Calculated properties

monoclinic Ba₂HoCl₇ (P2₁/c) | r2SCAN | depth of the self-trapped hole's level: 2.81 eV | hole self-trapping energy: 1.059 eV
triclinic LaTi₇Ta₈C₁₆(132) slab (P-1) | PBEsol | surface energy: 1.4 J/m²
orthorhombic Bi₂SeS₂ (Pnma) | HSE06+D3 | net moment: 0.0 μB per atom
tetragonal dihafnium nitride(211) slab (P4₂/mnm) | PBEsol | surface energy: 2.5 J/m²
monoclinic In₃₁SbSe₃₂S₁₆ (Cm) | HSEsol | net moment: 0.0 μB per atom
tetragonal HfCuSiAs (P4/nmm) | r2SCAN+rVV10 | energy of formation: -0.6 eV per atom
monoclinic Zr₂TiC₂ (C2/m), neutral missing C atom | r2SCAN | change of the net moment by a vacancy: 0.00 μB
orthorhombic SrRh₂Ga₂(100) slab (Fddd) | r2SCAN | work function: 3.7 eV
tetragonal zinc carbodiimide (I-4m2) | r2SCAN+rVV10 | volume: 13 Å³ per atom [measured: ZnCN2 (I-42d): volume 13.16 Å³/atom (293 K, diffraction)]
dolomite-type BaSn(BO₃)₂ | HSE06 | calculated least direct gap: 6.02 eV | density: 4.81 g/cm³ | energy above competing phases: -17 meV/atom
cubic HfCu₄Au (F-43m) | r2SCAN | volume: 14 Å³ per atom
Ag2PbZnTe3S (Cm) | r2SCAN+rVV10 (remark: with most of the surface rearranged) | elongation of the equilibrium shape: 1.07 | flatness of the equilibrium shape: 1.043 | share of the equilibrium shape on its main form of face: 15 % | mean surface energy of the equilibrium shape: 0.36 J/m² | formation energy of a 5 nm particle: -0.117 eV per atom | sphericity of the equilibrium shape: 0.97